Cr2W5 (C2/m, #12), -1.2% biaxial strain parallel to (010) by PBEsol → electronic DOS in a window of about ±0.2 eV centered on the Fermi energy 0.550 states/eV per atom, E_strain 8.091 meV atom⁻¹, average in-plane normal stress (+ tensile, − compressive) -7.215 GPa
In4GeS3 (I4/mmm), at 0.5 GPa by HSE06 → electronic DOS in a window of about ±0.2 eV centered on the Fermi energy 0.223 states/eV per atom
AgGa (Pm-3m, #221) by LDA → electronic DOS in a window of about ±0.2 eV centered on the Fermi energy 0.358 states/eV per atom, Fermi velocity averaged over the Fermi surface 11.33 10⁵ m/s
BaIrPtO6 (P312), +1% biaxial strain in the (0001) plane by OFR2 → electronic DOS in a window of about ±0.2 eV centered on the Fermi energy 0.440 states/eV per atom, spin polarization ratio near the Fermi energy -5.55 %, largest single-site spin moment (m_max) 1.102 μB, E_strain 2.060 meV atom⁻¹, average in-plane normal stress (+ tensile, − compressive) 1.968 GPa
lithium hexafluoromolybdate(IV) (Li2MoF6) (P312, #149) by r2SCAN → electronic DOS in a window of about ±0.2 eV centered on the Fermi energy 0.861 states/eV per atom, spin polarization ratio near the Fermi energy 100 %, largest single-site spin moment (m_max) 1.746 μB
lithium thioantimonate (Li3SbS4) (I4/mmm, #139) by EV93 (remark: doubtful: the average over energy may be far from the value at the Fermi level itself, and can even change the other way) → electronic DOS in a window of about ±0.2 eV centered on the Fermi energy 0.480 states/eV per atom
Cd3MnS3Se (P4/mmm, #123) by PBEsol (remark: not the ground state) → electronic DOS in a window of about ±0.2 eV centered on the Fermi energy 0.096 states/eV per atom, spin polarization ratio near the Fermi energy 59.07 %, largest single-site spin moment (m_max) 4.343 μB
PO2 (I41/amd, #141) by PBEsol → electronic DOS in a window of about ±0.2 eV centered on the Fermi energy 0.317 states/eV per atom
FeCl2F6 (R-3, #148), at 6 GPa by rev-vdW-DF2 → electronic DOS in a window of about ±0.2 eV centered on the Fermi energy 0.512 states/eV per atom, spin polarization ratio near the Fermi energy 92.49 %, largest single-site spin moment (m_max) 2.147 μB
SiTe (Imma), on the lattice of SiSe by HSE06+D3(BJ) → electronic DOS in a window of about ±0.2 eV centered on the Fermi energy 0.100 states/eV per atom
HfAgCuAl (F-43m, #216) by HSE06 → electronic DOS in a window of about ±0.2 eV centered on the Fermi energy 0.262 states/eV per atom, Fermi velocity averaged over the Fermi surface 9.115 10⁵ m/s
Sc5P4S (I4/mmm) by EV93 → electronic DOS in a window of about ±0.2 eV centered on the Fermi energy 0.200 states/eV per atom
cubic Mn3Ga (Fm-3m), at 6 GPa by HSE06 → electronic DOS in a window of about ±0.2 eV centered on the Fermi energy 0.317 states/eV per atom, spin polarization ratio near the Fermi energy -7.54 %, largest single-site spin moment (m_max) 4.307 μB; vs measured: Mn3Ga (I4/mmm) at ambient pressure: ordered moment = 2 μB (powder, for Mn, neutron diffraction)
FeCo (Pnma) by HSE06 → electronic DOS in a window of about ±0.2 eV centered on the Fermi energy 0.302 states/eV per atom, spin polarization ratio near the Fermi energy -24.23 %, largest single-site spin moment (m_max) 3.251 μB; vs measured: Fe0.5Co0.5 (alloy): ordered moment = 2.9 μB (for Fe, neutron diffraction)
WRuCu (I4mm, #107), -2% biaxial strain parallel to (110) by vdW-DF-C09 → electronic DOS in a window of about ±0.2 eV centered on the Fermi energy 0.945 states/eV per atom, Fermi velocity averaged over the Fermi surface 2.264 10⁵ m/s
Nb2Ru (P-3m1, #164) by rSCAN → electronic DOS in a window of about ±0.2 eV centered on the Fermi energy 0.433 states/eV per atom
TaWAl6 (C2/m, #12) by revTPSS → electronic DOS in a window of about ±0.2 eV centered on the Fermi energy 0.407 states/eV per atom
ScAg5As (P4/mmm, #123), -1% biaxial strain parallel to (001) by r²SCAN+SOC → electronic DOS in a window of about ±0.2 eV centered on the Fermi energy 0.517 states/eV per atom, E_strain 0.901 meV atom⁻¹, average in-plane normal stress (+ tensile, − compressive) -0.742 GPa
Ag9Cu (P4/m, #83), -1.5% biaxial strain parallel to (100) by AM05 → electronic DOS in a window of about ±0.2 eV centered on the Fermi energy 0.264 states/eV per atom
CrMnPd6 (P4/mmm, #123), using the CrMnNi6 cell parameters by LDA → electronic DOS in a window of about ±0.2 eV centered on the Fermi energy 0.782 states/eV per atom, spin polarization ratio near the Fermi energy 59.90 %, largest single-site spin moment (m_max) 2.940 μB
NiCo4Ge2 (R-3m, #166), -1.5% biaxial strain parallel to (0001) by r2SCAN → electronic DOS in a window of about ±0.2 eV centered on the Fermi energy 0.491 states/eV per atom, spin polarization ratio near the Fermi energy -6.00 %, largest single-site spin moment (m_max) 1.215 μB
In2SnP (P63/mmc, #194) by WC → electronic DOS in a window of about ±0.2 eV centered on the Fermi energy 0.399 states/eV per atom
VS3 (Cmcm, #63) by r²SCAN+D3(BJ) (remark: not the ground state; doubtful: a missing or small moment may come from starting with too little spin, or none) → electronic DOS in a window of about ±0.2 eV centered on the Fermi energy 0.498 states/eV per atom
iron tetraboride (FeB4) (Pnnm, #58), -3% biaxial strain parallel to (001) by PBEsol → electronic DOS in a window of about ±0.2 eV centered on the Fermi energy 0.317 states/eV per atom, E_strain 27.45 meV atom⁻¹, average in-plane normal stress (+ tensile, − compressive) -21.72 GPa